MoFe3Sr4O12 (#123) by r2SCAN+U => formation energy per atom -2.4 eV/atom
AlGdF6 (#225) by r2SCAN => theoretical electronic band gap 6.4 eV
La3Li3P4 (#166) by r2SCAN+rVV10 => magnetic moment 0.0 μ_B/atom
Ag2LiTe (#63) by r2SCAN+rVV10 => cell volume per atom 21 A^3/atom
Ti2Zn2CuF14 (#4) by r2SCAN+U => magnetic moment 0.0 μ_B/atom
Ru5Ta2B4 (#55) by r2SCAN => magnetic moment 0.0 μ_B/atom
MnSr2LiN4 (#36) by r2SCAN => cell volume per atom 14 A^3/atom
FeLiN (#51) by r2SCAN => magnetic moment 0.0 μ_B/atom
RbOH·H2O (#36) by PBE => cell volume per atom 12 A^3/atom
MnF3 (manganese(III) fluoride) (#69) by r2SCAN+U => cell volume per atom 15 A^3/atom; vs experiment: MnF3 (C2/c): volume 12.55 Å³/atom (diffraction)
FeTaO4 (iron(III) tantalate) (#14) by r2SCAN+rVV10 => maximum atomic magnetic moment μ_max 3.88 Bohr magnetons, net magnetization 0.00 T, min(E_non-FM) − EFM -146 meV per magnetic atom; vs experiment: FeTaO4 (P42/mnm): ordered moment 2.96 μB (for Fe, 77 K)
B5PS4 (P3m1) by HSE06 => formation energy per atom -0.4 eV/atom